Computed values

DD-RSH-CAM with spin-orbit coupling run on In3ICl2 [C2/m] finished: calculated energy band gap = 1.56 eV
HSE06 run on NaLi2GaF6 [R3] finished: calculated energy band gap = 8.98 eV
r²SCAN run on Li2BaAu [P-3m1] finished: calculated energy band gap = 0.00 eV
r²SCAN run on Sn2(BO3)Cl [P321] finished: calculated energy band gap = 3.17 eV
r²SCAN+rVV10 run on Hf2In3CCl2 [P-3m1] finished: calculated energy band gap = 0.00 eV
HSE06 run on Li11Ta3O9F4 [Cm] finished: calculated energy band gap = 2.82 eV
r²SCAN run on PbAcCuS3 [Cmcm] finished: calculated energy band gap = 1.71 eV
HSE06 run on Hg3Sb2F12 [P-1] finished: calculated energy band gap = 2.68 eV
r²SCAN+rVV10 run on KAuPo [P4/nmm] finished: calculated energy band gap = 0.00 eV
HSE06 run on Ca2NI [R-3m] finished: calculated energy band gap = 3.34 eV
HSE06 run on NaZnP [P63/mmc] finished: calculated energy band gap = 1.93 eV
HSE06 run on AgAlH4 [I-4] finished: calculated energy band gap = 4.30 eV
HSE06 run on HgZn3Te4 [P-43m] finished: calculated energy band gap = 1.60 eV
HSE06 run on cadmium sulfide [Pm-3n] finished: calculated energy band gap = 2.30 eV; vs observed: CdS (P63mc): band gap = 2.42 eV
r²SCAN run on Lu5YCu4 [P4/m] finished: calculated energy band gap = 0.00 eV
HSE06 run on InAlO3 [R-3] finished: calculated energy band gap = 4.33 eV
r²SCAN run on NaSbTe2 [R-3m] finished: calculated energy band gap = 0.98 eV; vs observed: NaSbTe2 (alloy, Fm-3m): band gap = 0.47 eV
r²SCAN run on Cs3GaWO6 [C2], no spin finished: calculated energy band gap = 4.04 eV
G0W0 with spin-orbit coupling run on NaBa2NH2 [P-3m1] finished: calculated energy band gap = 2.27 eV
HSE06 run on defect chalcopyrite cadmium gallium selenide finished: calculated energy band gap = 2.40 eV; vs observed: band gap = 2.43 eV (defect chalcopyrite, 298 K)
HSE06 run on Rb2Zn3Te2Se2 [C2] finished: calculated energy band gap = 2.06 eV
r²SCAN run on Ba2Mn2CuAs3 [P63/mmc] finished: calculated energy band gap = 0.05 eV
r²SCAN run on PbBeSiO4 [Cm] finished: calculated energy band gap = 4.48 eV
r²SCAN+rVV10 run on CsSiPTe [C2] finished: calculated energy band gap = 1.63 eV
r²SCAN+rVV10 run on CaPbTi2O6 [R3] finished: calculated energy band gap = 2.55 eV
HSE06 run on NbICl4 [I4] finished: calculated energy band gap = 3.39 eV
HSE06 run on Rb2P3 [Fddd] finished: calculated energy band gap = 1.73 eV
HSE06 run on KBH4 [P3m1] finished: calculated energy band gap = 7.47 eV
rev-vdW-DF2 run on Si2Se3Cl2 [Amm2] finished: calculated energy band gap = 1.48 eV
r²SCAN run on Mg6CoGe2H7 [P-3m1] finished: calculated energy band gap = 0.38 eV
HSE06 run on Na2PtCl6 [P21/c] finished: calculated energy band gap = 3.29 eV
HSE06 run on rubidium trimolybdate [Pnma] finished: calculated energy band gap = 4.32 eV